1. CdHgSeTe (space group P3m1), (11-20) surface, 6.8 Å film: PBEsol+D3(BJ) calculated band gap Eg 1.5 eV
2. MoSSe (space group No. 164): r²SCAN+D3(BJ) calculated band gap Eg 0.3 eV; vs expt.: MoSSe (P3m1): band gap = 1.96 eV (film, 1 layer, 13 K, scanning tunnelling spectroscopy)
3. half-Heusler PtMgSb (space group No. 216): PBE calculated band gap Eg 0.0 eV
4. PdNiGeSi (space group Pmm2), (110) surface, 7.1 Å film: r²SCAN calculated band gap Eg 0.0 eV
5. (110)-oriented ScYN2 surface (space group No. 123), thickness t = 16.6 Å: PBE (remark: doubtful: the gap is so narrow that the bands may be crossed or inverted) calculated band gap Eg 0.1 eV
6. Cs2PbSnBrCl5 (space group I4mm): PBE0@PBE calculated band gap Eg 2.5 eV
7. BiSbTe3, sheet: PBE calculated band gap Eg 0.8 eV
8. (111)-oriented In3La surface (space group No. 221), thickness t = 13.9 Å: LDA calculated band gap Eg 0.0 eV; vs expt.: bulk In3La (Pm-3m): band gap = 0 eV (a metal, no gap)
9. beta-GaS (space group P63/mmc), sheet, 2 layers: HSE06@PBE calculated band gap Eg 2.8 eV; vs expt.: GaS (beta-GaS, hexagonal layered, P63/mmc): band gap = 2.44 eV (few layers, 10.3 nm, spectroscopic imaging ellipsometry)
10. (10-10)-oriented wurtzite HgTe surface, thickness t = 4.0 Å: HSE03 calculated band gap Eg 1.4 eV; vs expt.: bulk HgTe (F-43m): band gap = 0 eV (a semimetal, at an unstated temperature)
11. ZrHfN2O (space group No. 8): HSE06@PBE calculated band gap Eg 3.1 eV
12. CdIn2Se2S2 (space group C2): HSE06 calculated band gap Eg 2.1 eV; vs expt.: CdIn2Se2S2 (phase not stated): band gap = 1.95 eV (298 K)